First-principles data

HfNbSeSTe2 (P3m1), 1 + 1 superlattice
functional: LAK
mean density of states in a window of roughly ±0.4 eV centred on EF: 0.462 states/eV per atom

MgP2 (I4_122)
functional: MACE-MPA-0 (machine-learned potential)
bulk elastic modulus: 44 GPa

Ti2Co3Ir3 (R-3m), superlattice with a 1 + 1 repeat
functional: PBEsol+DMFT
theoretical band gap Eg: 0.00 eV

L12 TiIr3 (Pm-3m)
functional: HSE06
mean density of states in a window of roughly ±0.4 eV centred on EF: 0.523 states/eV per atom

Co2ZrSiGe (Cmmm), 1 + 1 superlattice
functional: PBEsol
mean density of states in a window of roughly ±0.4 eV centred on EF: 0.647 states/eV per atom

HfZrAl (Amm2), superlattice with a 1 + 1 repeat
functional: r2SCAN
mean Zr–neighbor distance (12 nearest neighbors): 3.074 Å

delafossite CuGaO2 (R-3m)
functional: AFQMC
atomization energy per atom: 4.602 eV atom⁻¹

EuAuAs (P6_3/mmc)
functional: PBEsol
mean density of states in a window of roughly ±0.4 eV centred on EF: 2.220 states/eV per atom
degree of spin polarisation around EF: 94.55 %
highest spin moment of any atom: 6.569 Bohr magnetons

K4Sn2Ge2As2SbP (Cm), 1 + 1 superlattice
functional: r2SCAN
ΔEf: -0.39 eV atom⁻¹

LaAuInGa2 (Imm2)
functional: PET-MAD-S 1.6 (machine-learned potential)
Debye temperature derived from elastic moduli: 222.1 K

Fe3Ge (Fm-3m)
functional: PET-OMat-S (machine-learned potential)
V/N: 11.6 Å3/atom
measured: Fe3Ge (P63/mmc): volume 12.21 Å³/atom (diffraction)

D019 Ni3Sn
functional: SCAN
mean density of states in a window of roughly ±0.4 eV centred on EF: 0.811 states/eV per atom

Ca2In2S5, sheet, two layers, parallel, S over a deeper S
functional: HSE06+D3
cell length a: 4.008 Å
nearest-neighbor distance averaged over all atoms: 2.544 Å
height difference Δz between the highest and lowest atoms: 29.48 Å
centre-to-centre interlayer spacing: 16.33 Å

Ca4Cu3Ag3Ga2 (R-3m), 1 + 1 superlattice
functional: LDA
mean density of states in a window of roughly ±0.4 eV centred on EF: 0.504 states/eV per atom

TiTaRe2Mo2 (Pm), superlattice with a 2 + 2 repeat
functional: PBEsol
mean density of states in a window of roughly ±0.4 eV centred on EF: 1.058 states/eV per atom

Ag2InGaO4 (P2/m), 1 + 1 superlattice
functional: SevenNet-l3i5 (machine-learned potential)
bulk elastic modulus: 118 GPa

A15 Nb3Sb
functional: LAK
remark: doubtful: it includes the strain energy of another functional's geometry
ΔEf: -0.32 eV atom⁻¹

MgHfZrPd (P4mm)
functional: r2SCAN
cell length a: 3.266 Å
unit-cell edge length c: 7.443 Å
ρ_calc: 8.373 g/cc
nearest-neighbor distance averaged over all atoms: 2.868 Å
mean Mg–neighbor distance (13 nearest neighbors): 3.096 Å

LaIr2AsSi (I4mm)
functional: optB88-vdW
mean density of states in a window of roughly ±0.4 eV centred on EF: 0.435 states/eV per atom

Ni4In3Sn3 (P2/m), 1 + 1 superlattice
functional: r2SCAN
V/N: 17.9 Å3/atom

RuSiTe4 (P2_1/c), superlattice with a 1 + 1 repeat
functional: PET-OMat-S (machine-learned potential)
Debye temperature derived from elastic moduli: 232.3 K

silicon phosphide, two-dimensional structure, bilayer, 180° twist, P above a hollow site
functional: HSEsol
E_vac − E_CBM: 4.42 eV

SrY2H8 (P4/mmm)
functional: SOGGA
ΔEf: -0.38 eV atom⁻¹

KNaNbCl2Br4 (Cm), superlattice with a 1 + 1 repeat
functional: PBEsol+DMFT
maximum long-time d-shell magnetic moment in the paramagnetic phase: 0.946 Bohr magnetons
largest instantaneous d-shell moment m_inst: 1.648 Bohr magnetons